{"compound": "rhombohedral ScBi2FeO6", "space_group": "No. 146", "system": "under biaxial strain of -1% in the (0001) plane", "method": "CHGNet 0.3.0 (machine-learned potential)", "atomic volume [Å3/atom]": 13.3}
{"compound": "cubic Ag", "space_group": "No. 225", "method": "LAK", "atomic volume [Å3/atom]": 19.4, "measured": "volume = 17.06 Å³/atom (diffraction)"}
{"compound": "stannite-type Cu2CdSnSe4", "method": "PBE", "atomic volume [Å3/atom]": 25.4, "measured": "volume = 24.26 Å³/atom (diffraction)"}
{"compound": "HfSn3O6", "space_group": "P4/mmm", "system": "at 6 GPa", "method": "optB88-vdW", "atomic volume [Å3/atom]": 13.6}